Simulation summary

SevenNet-l3i5 (machine-learned potential) gives rhombohedral silicon carbide (SiC) in R$\bar{3}$m (remark: without LO-TO splitting) a maximum zone-center phonon frequency (no LO-TO splitting) of 860 cm-1. When SiC (3-layer polytype, F-43m) is measured, the highest zone-centre phonon is 795 cm⁻¹ (Raman).
MACE-MPA-0 (machine-learned potential) predicts that Sn2GeSiO8 in Cmm2 (+3% biaxial strain in the (010) plane, other dimensions held) (remark: without LO-TO splitting) has a maximum zone-center phonon frequency (no LO-TO splitting) of 743 cm-1.
PBE predicts that monoclinic CdInS$_{2}$Br in C2/m (remark: without LO-TO splitting) has a maximum zone-center phonon frequency (no LO-TO splitting) of 271 cm-1.
MACE-MPA-0 (machine-learned potential) predicts that Zr5C2As3 in R-3m (remark: without LO-TO splitting) has a maximum zone-center phonon frequency (no LO-TO splitting) of 505 cm-1.
PBEsol gives cubic VFeSi in F$\bar{4}$3m (remark: without LO-TO splitting) a maximum zone-center phonon frequency (no LO-TO splitting) of 344 cm-1.
MACE-MPA-0 (machine-learned potential) gives tetragonal ordered Mg$_{0.2}$Zn$_{0.8}$O in I$\bar{4}$ (remark: without LO-TO splitting) a maximum zone-center phonon frequency (no LO-TO splitting) of 507 cm-1.
PET-OMat-S (machine-learned potential) gives MgTiOs2C4 in P4mm (remark: without LO-TO splitting) a maximum zone-center phonon frequency (no LO-TO splitting) of 1215 cm-1.
PBE gives hexagonal ordered CaS$_{0.5}$Se$_{0.5}$ in P$\bar{6}$m2 (remark: without LO-TO splitting) a maximum zone-center phonon frequency (no LO-TO splitting) of 223 cm-1.